When Hf5Mo2Co8Al5 (I4/mmm) is calculated with r2SCAN, the bulk modulus B0 is 162 GPa.
We ran r2SCAN on TiNiGe (P3m1) and found that its crystallographic density Dx is 6.82 g/cc, its E_compound − E_competing phases is 28 meV per atom, its atomisation energy per atom is 5.13 eV/atom and its DOS(EF) is 0.08 per eV per atom. Experimentally, TiNiGe (NiTiSi type, Pnma) has a density of 7.11 g/cm³ (293 K, X-ray density, X-ray diffraction).
We ran r2SCAN on CsCl-type ScPt and found that its crystallographic density Dx is 11.25 g/cc, its atomisation energy per atom is 6.15 eV/atom and its DOS(EF) is 0.542 per eV per atom.
When La2FeTe4 (P2_1/m) is calculated with r2SCAN, the E_form is -1.4 eV/atom.
When Y8Si (P-62m) is calculated with r2SCAN, the largest local moment is 0.08 Bohr magnetons, the saturation magnetization is 0.00 T, the abs((N_↑ − N_↓)/(N_↑ + N_↓)) at EF is 0.00 % and the min(E_non-FM) − EFM is -7 meV per magnetic atom.
We ran r2SCAN on the (111) surface of Cs2S (Fm-3m) and found that its surface energy is 0.1 J m⁻².
We ran r2SCAN+rVV10 on cobalt monoarsenide (CoAs) (P6_3/mmc) and found that its cell volume per atom is 13 A^3/atom. When CoAs (Cmcm) is measured, the volume is 13.43 Å³/atom (diffraction).
When CsCe(CN2)2 (C2/c) is calculated with r2SCAN (remark: the magnetic order is undecided), the magnetization M is 0.0 Bohr magnetons per atom.